First-principles data

Y₂ZrRh₃ (#164) by rVV10 => density of states within about 0.4 eV of the Fermi level 0.647 states/eV per atom
cubic double perovskite Ba₂YMoO₆, substitutional Sn impurity at the Mo site (Sn_Mo), 1 in every 4 substituted by HISS => density of states within about 0.4 eV of the Fermi level 0.175 states/eV per atom
NpOI (#129), atomically thin sheet, 2-layer slab by rVV10 => mean distance to the nearest neighbour 2.702 Å, height between the outermost atoms 15.18 Å, mean spacing of the layers 9.101 Å
beta-disodium disulfide by RS-DDH => calculated band gap 3.03 eV
Ti4NbGa3 (I4/mcm), (101) surface, 4.5 Å film by PBEsol => work function 3.99 eV
Ba₂Sr₆Au (#225), (111) face, 21.1 Å slab by HSE03 => calculated band gap 0.00 eV
CuTiGe (#186), (112̄0) face, 4.1 Å slab by WC => density of states within about 0.2 eV of the Fermi level 0.951 states/eV per atom
KLi2Sb (Pmmn) by MACE-MPA-0 (machine-learned potential) => volume 27.8 Å³ per atom
ordered In₀.₁₂₅Al₀.₈₇₅As (#160), substitutional Zn impurity at the Al site (Zn_Al) (site 2 of 7), 1 in every 21 substituted by r2SCAN => substitution energy 1.24 eV
SrCrF6 (R-3m) by r2SCAN => volume 12.5 Å³ per atom [lab value: volume = 12.52 Å³/atom (diffraction)]
SrSn₅Te₆ (#12) by PBEsol => mean electron mass 0.11 electron masses
Pd2NiTe4 (C2/m) by PET-OMat-S (machine-learned potential) => lowest optical phonon at the zone centre (negative if imaginary) 49.85 cm⁻¹
CdGaSbSe (#160) by PET-OMAD-S (machine-learned potential) => elastic constant C44 17.52 GPa, Poisson's ratio (Hill average) 0.311, longitudinal speed of sound in a polycrystal 3.684 km/s, transverse speed of sound in a polycrystal 1.928 km/s, elastic Debye temperature 210.7 K
Sr₃Al₂Ge₂ (#71) by r²SCAN+rVV10 (remark: doubtful: it includes the strain energy of another functional's geometry) => energy of formation -0.61 eV per atom
Pt₅Ag (#123), (110) face, 3.9 Å slab by PET-MAD-S 1.6 (machine-learned potential) => surface energy 1.90 J/m²
Ni₃Fe (#129), (100) face, 6.1 Å slab by BLYP (remark: doubtful: it includes the strain energy of another functional's geometry) => surface energy 1.95 J/m²